{"formula": "wurtzite gallium(III) arsenide", "case": "(10-10) surface, 13.8 Å thick film", "xc": "GGA-PBE", "ionization potential [eV]": 4.84, "experiment": "GaAs (F-43m): ionisation energy 5.47 eV (vacuum-cleaved surface)"}
{"formula": "In4Ga2TeSe5", "case": "sheet", "xc": "GGA-PBE", "theoretical band gap [eV]": 1.18}
{"formula": "manganese phosphorus triselenide (MnPSe3)", "sg": "C2/m, no. 12", "case": "sheet, thickness of 2 layers", "xc": "rev-vdW-DF2", "cleavage energy [J/m²]": 0.30}
{"formula": "SnGe", "sg": "F-43m", "xc": "GGA-PBEsol", "volume [Å³ per atom]": 28.6}
{"formula": "B2 TiZn", "sg": "Pm-3m, no. 221", "xc": "optB88-vdW", "formation energy [eV per atom]": -0.19}
{"formula": "InAlNSb", "sg": "P3m1, no. 156", "case": "(11-20) surface, 3.9 Å thick film", "xc": "GGA-PBEsol", "electron affinity [eV]": 3.66}
{"formula": "TiCoSi", "sg": "Pnma, no. 62", "case": "(001) surface, 10.3 Å thick film", "xc": "rev-vdW-DF2", "density of states within about 0.2 eV of the Fermi level [states/eV per atom]": 1.094}
{"formula": "ordered AlP0.5As0.5", "sg": "R3m, no. 160", "case": "Sn substitutional on As (Sn(As)), +1.2% equibiaxial strain in (0001) ∥ cubic {111}, replacing 1 in every 7", "xc": "LAK", "theoretical widest gap near the Fermi level [eV]": 1.581, "theoretical gap between filled and empty levels [eV]": 0.000}
{"formula": "CdSnF6", "sg": "R-3, no. 148", "case": "neutral Cd monovacancy (V(Cd)), 32 atoms per supercell, pure elements as reference", "xc": "SevenNet-0 (machine-learned potential)", "formation energy [eV]": 8.12}
{"formula": "CuTaO3", "sg": "Cmcm, no. 63", "case": "neutral O monovacancy (V(O)) (3-fold site), 30 atoms per supercell, pure elements as reference", "xc": "GGA-PBE", "formation energy [eV]": 3.90}
{"formula": "ordered GeSe0.5S0.5", "sg": "Pmc21, no. 26", "case": "sheet, thickness of 2 layers", "xc": "rev-vdW-DF2", "cleavage energy [J/m²]": 0.49}
{"formula": "KMgBi", "sg": "P4/nmm", "case": "(100) surface, 9.7 Å film", "xc": "HSE06@PBE", "theoretical band gap [eV]": 0.99, "experiment": "bulk KMgBi (P4/nmm): band gap 0.02 eV (single crystal, 5.2 K, scanning tunnelling spectroscopy)"}